Simulation summary

Experimentally, BeTe (F-43m) has a band gap of 2.8 eV. We ran r2SCAN meta-GGA on NiAs-type BeTe and found that its calculated band-gap energy is 0.00 eV.
When the manganese nickel platinum antimonide Mn2NiPtSb2 [Amm2] is calculated with r2SCAN meta-GGA, the calculated band-gap energy is 0.00 eV.
We ran r2SCAN meta-GGA on the lanthanum gold silicide LaAuSi [I41md] and found that its calculated band-gap energy is 0.00 eV.
As measured, Cs2HgSe2 (Pbam) has an optical gap of 3.0 eV (at an unstated temperature, by diffuse reflectance, on a powder). We ran r2SCAN+rVV10 on the cesium mercury selenide Cs2HgSe2 [Pbam] and found that its calculated band-gap energy is 2.26 eV.